## CdZnGe2P4 [I-4], (100) surface
r2SCAN+rVV10 results
valence band maximum below the vacuum level: 5.2 eV

## NaSbClF₃ [Pbca]
G0W0 with spin-orbit coupling results
calculated electronic band gap: 7.3 eV

## β-PtO₂ [Pnnm], spin-restricted
r2SCAN+U+rVV10 results
calculated direct gap E_g^dir: 1.15 eV

## Hf₂Zr₂O [P4/mmm]
r2SCAN+rVV10 results
modulus of rigidity: 80 GPa
Young's modulus of elasticity: 202 GPa

## Tb₂Pd₂In [P4/mbm]
DFT (r2SCAN) results
formation enthalpy: -0.9 eV per atom

## K₂ZnTe₂ [Ibam]
hybrid DFT (HSE06) results
calculated direct gap E_g^dir: 3.00 eV
calculated band gap in the presence of spin-orbit coupling: 2.66 eV
measured: band gap 3.0 eV (powder, optical)

## CuPdS₂ [C2/m]
DFT (r2SCAN) results
modulus of rigidity: 27 GPa
Young's modulus of elasticity: 71 GPa

## K₃Ta(O₂)₄ [I4̄2m]
DFT (r2SCAN) results
STH level depth: 2.80 eV
self-trapped hole (STH) binding energy: 1.25 eV
O-site self-trapped hole (STH) level above the valence band edge: 2.80 eV